First-principles data

DFT-LDA run on tetragonal YSc₂Au₃ (P4/mmm, No. 123) finished: V/N = 19 Å³/atom
DFT (PBEsol) run on tetragonal LaAu₄ZnIn (I4̄m2, No. 119) finished: V/N = 20 Å³/atom
DFT-LDA run on Cs2KOI (P4/mmm) finished: V/N = 33 Å³/atom
HSE06+D3(BJ) run on triclinic SbBr₃ (P1̄, No. 2), under 1 GPa finished: V/N = 32 Å³/atom; vs expt.: SbBr3 (P212121) at ambient pressure: volume 34.39 Å³/atom (diffraction)
DFT (PBEsol) run on trigonal AlSiP (P3m1, No. 156), -4.5% biaxial strain parallel to (0001) finished: V/N = 19 Å³/atom
PET-OMat-S+D3(BJ) (machine-learned potential) run on monoclinic ordered In₀.₆Ga₀.₂Al₀.₂P (Cm, No. 8) finished: V/N = 23 Å³/atom
DFT (PBEsol) run on Cd2Zn3O5 (I-4m2) finished: V/N = 13 Å³/atom
mBEEF run on tetragonal Bi (I4/mmm, No. 139) (remark: doubtful: it relaxed to a cell whose proportions differ from the given one's by over 8%) finished: V/N = 30 Å³/atom; vs expt.: Bi (R-3m): volume 35.39 Å³/atom (diffraction)
r2SCAN+D3(BJ)-ATM run on orthorhombic perovskite YInO₃ finished: V/N = 13 Å³/atom; vs expt.: YInO3 (P63cm): volume 13.86 Å³/atom (diffraction)
r2SCAN meta-GGA run on hexagonal Zr₄AlB₇ (P6̄m2, No. 187) finished: V/N = 11 Å³/atom
r2SCAN meta-GGA run on tetragonal Ni₂P (I4/mcm, No. 140), under 8 GPa finished: V/N = 11 Å³/atom; vs expt.: Ni2P (P-62m) at ambient pressure: volume 11.17 Å³/atom (diffraction)
r2SCAN meta-GGA run on tetragonal ScZr₂MgN (P4/mmm, No. 123), +0.8% biaxial strain parallel to (001) finished: V/N = 19 Å³/atom
DFT-LDA run on tetragonal ZrIn₃ (I4/mmm, No. 139), -1.2% biaxial strain parallel to (001) finished: V/N = 21 Å³/atom
OFR2 run on Ta2Al3Sn (Fmmm) finished: V/N = 21 Å³/atom
r2SCAN meta-GGA run on tetragonal Fe₃Si (I4/mmm, No. 139) (remark: doubtful) finished: V/N = 11 Å³/atom; vs expt.: Fe3Si (Fm-3m): volume 11.34 Å³/atom (diffraction)
HSE06 hybrid DFT run on triclinic ZnIn₃BiTe₄ (P1, No. 1) finished: V/N = 36 Å³/atom